Calculations on Ti2Al3 [Fdd2] with DFT-PBEsol yield a bulk modulus of 115 GPa.

With PET-OMat-S (machine-learned potential), we obtain for LuTi2InC [P4/mmm] a lowest optical phonon at the zone centre (negative if imaginary) of 96.35 cm⁻¹.

With DFT-HSE06, we obtain for AuBa2N [R3m] a calculated band gap of 1.40 eV.

Calculations on orthorhombic ZnSiN2 [Pna21] with HISS yield a calculated smallest direct gap of 6.096 eV.

With r2SCAN+D3(BJ)-ATM, we obtain for NaK2RbBr4 [P2/m] (+3% biaxial strain in the (001) plane) a calculated band gap of 4.72 eV.

Calculations on Zn3Hg2S4Se [I-4m2] with DFT-r2SCAN (remark: without LO-TO splitting) yield a top optical phonon of 312 cm-1.

Calculations on MgCd2S3 [P63mc] with SCAN+rVV10 (remark: doubtful: it includes the strain energy of another functional's geometry) yield an energy of formation of -1.09 eV/atom.

Calculations on InCuGeS4 [I-4] with DFT-PBEsol yield a calculated smallest direct gap of 1.167 eV.

With DFT-PBEsol, we obtain for ZnZr5 [P-62m] a lowest optical phonon at the zone centre (negative if imaginary) of 65.53 cm⁻¹.

With MACE-MPA-0 (machine-learned potential), we obtain for Mn2NiAl3 [P4/mmm] a lowest optical phonon at the zone centre (negative if imaginary) of 126.0 cm⁻¹.

With optB88-vdW, we obtain for Ru2CaGeAs [I4mm] (+1% biaxial strain in the (100) plane) a density of states within about 0.2 eV of the Fermi level of 0.578 states/eV per atom, an energy relative to the unstrained cell of 1.935 meV/atom and a mean in-plane stress, positive in tension of 1.625 GPa.

With r2SCAN0, we obtain for rubidium tellurate (Rb2TeO4) [I4/mmm] a calculated band gap of 3.92 eV.

With LAK, we obtain for Sn4InCo [P4/mmm] a density of states within about 0.2 eV of the Fermi level of 0.590 states/eV per atom.

Calculations on TiHfBS [P63mc] with r2SCAN+SOC yield a volume of 14.6 Å³/atom.

With DFT-HSE06, we obtain for NiPt3Zr4Ge4 [R3m] a calculated smallest direct gap of 1.757 eV.

Calculations on Cu8Ag [I4/mmm] (+0.8% biaxial strain in the (001) plane) with DFT-HSE06 yield a volume of 12.7 Å³/atom.

Calculations on Hg2Cd2Se3S [C2] with MACE-MPA-0+D3(BJ) (machine-learned potential) yield a transverse speed of sound in a polycrystal of 1.287 km/s and an elastic Debye temperature of 142.1 K.

With DFT (LDA), we obtain for trisodium phosphide (Na3P) [P6/mmm] a volume of 28.9 Å³/atom. In the lab, Na3P (P63/mmc) shows a volume of 23.32 Å³/atom (165 K, diffraction).

Calculations on K4SiGeSb4 [I222] with SCAN+rVV10 yield a hole mass (harmonic mean over directions) of 0.697 m_e.

Calculations on TiY2LaO [P4/mmm] with DFT-PBEsol yield an elastic constant C33 of 131.3 GPa, an elastic constant C44 of 48.63 GPa, a Drude plasma energy (mean over directions) of 3.273 eV, a Drude plasma energy (in the basal plane) of 3.156 eV, a Drude plasma energy (along c) of 3.495 eV and a resistivity times mean free path, ρλ (mean over directions) of 13.25 10⁻¹⁶ Ω m².

Calculations on NiRu2Hf3 [P4/mmm] with DFT-r2SCAN (remark: without LO-TO splitting) yield a top optical phonon of 201 cm-1.

Calculations on hexagonal close-packed iridium with GFN1-xTB (tight binding) yield a lowest optical phonon at the zone centre (negative if imaginary) of 60.28 cm⁻¹.

With DFT-PBEsol, we obtain for InHf4GeN2 [P-6m2] (on the lattice of Hf4InSnN2) a calculated band gap of 0.00 eV.

Calculations on Li2InAlSe2S2 [C2] with MACE-MPA-0 (machine-learned potential) (remark: without LO-TO splitting) yield a top optical phonon of 408 cm-1.

With DFT-r2SCAN, we obtain for AlMn2Ge [I4mm] a volume of 13.3 Å³/atom.

Calculations on W2MoSi2C5 [P3m1] with DFT-HSE06 yield a density of states within about 0.2 eV of the Fermi level of 0.298 states/eV per atom.

Calculations on PtPdIr8 [P4/m] with DFT (LDA) yield a volume of 13.9 Å³/atom.

Calculations on Ba2Ca2SbTe2Cl [I4/mmm] with mBEEF (remark: doubtful: the cell and its end members may not have kept one structure) yield an energy of mixing from Ba4SbTe2Cl and Ca4SbTe2Cl in the I4/mmm structure of 42.30 meV/atom.

Calculations on Pb2Co2ScCa [P-3m1] with DFT-PBEsol yield a bulk modulus of 69 GPa.

Calculations on AlPtCa [P-62m] with rSCAN yield a volume of 19.7 Å³/atom. Measurements on AlPtCa (Pnma) find a volume of 19.82 Å³/atom (293 K, diffraction).

With MACE-MPA-0 (machine-learned potential), we obtain for Al3In3Sb2As4 [P3m1] (-1% biaxial strain in the (11-20) plane) a lowest optical phonon at the zone centre (negative if imaginary) of 27.62 cm⁻¹.

With HSE12, we obtain for PtRu [P4/nmm] (remark: without LO-TO splitting) a top optical phonon of 255 cm-1.